When Rb2CdZnP2 (space group P-6m2) is calculated with PBEsol0, the calculated E_g (direct) is 1.578 eV.
We ran HSE on CsCaCO3F (space group P-6m2) and found that its calculated E_g (direct) is 6.182 eV.
We ran WC on Ba2GaO3Cl (space group P4/nmm) (keeping the Ba2ScO3Cl lattice) and found that its calculated E_g (direct) is 1.671 eV.
When CsRbY2Se4 (space group P-6m2) is calculated with HSE, the calculated E_g (direct) is 3.622 eV and the harmonic average of the effective mass of holes over crystal directions is 0.605 m₀.
We ran DD-RSH-CAM on ordered Cs2Se0.5S2.5 (space group Cm) and found that its calculated E_g (direct) is 3.418 eV.
When PoAlGaS4 (space group I-4) is calculated with r2SCAN+D4, the calculated E_g (direct) is 2.315 eV.
We ran r2SCAN0 on Ag2Cu2TiTe4 (space group I-42m) ((001)-plane biaxial strain: -1.5%) and found that its calculated E_g (direct) is 2.628 eV, its strain energy is 2.269 meV/atom and its mean in-plane stress σ_∥ (positive = tensile) is -0.915 GPa.
We ran B3PW91 on Ga6P2As3Sb (space group P-4m2) and found that its calculated E_g (direct) is 1.546 eV.
When BaGaAlTe4 (space group P4/nbm) is calculated with WC, the calculated E_g (direct) is 1.087 eV.
We ran DD-RSH-CAM on In2GaP3 (space group P3m1) and found that its calculated E_g (direct) is 1.267 eV.
We ran HSE06+D3(BJ) on GaTe (space group R-3m) (-1.5% uniaxial strain along [11-20]) and found that its calculated E_g (direct) is 1.401 eV, its strain energy is 1.643 meV/atom and its uniaxial tensile stress (negative in compression) is -1.214 GPa. In experiments on GaTe (P63/mmc), the smallest direct gap is 1.45 eV (film, optical transmission).
When KSnFI2 (space group P21/m) (+1.5% biaxial strain in the (001) plane) is calculated with rVV10, the calculated E_g (direct) is 2.309 eV.
We ran GLLB-SC on LiNbO3-type zinc metastannate and found that its calculated E_g (direct) is 3.219 eV. When ZnSnO3 (R3c) is measured, the band gap is 3.4 eV.
When Cd4PbS3Te2 (space group R3m) is calculated with HISS+SOC, the calculated E_g (direct) is 0.979 eV and the harmonic average of the effective mass of holes over crystal directions is 0.292 m₀.
When ordered MgS0.4Te0.6 (space group I-4m2) ([110]–[001] shear strain: +1.8%) is calculated with r²SCAN, the calculated E_g (direct) is 2.906 eV.
When LiTiRhSi (space group F-43m) is calculated with r²SCAN, the calculated E_g (direct) is 1.822 eV.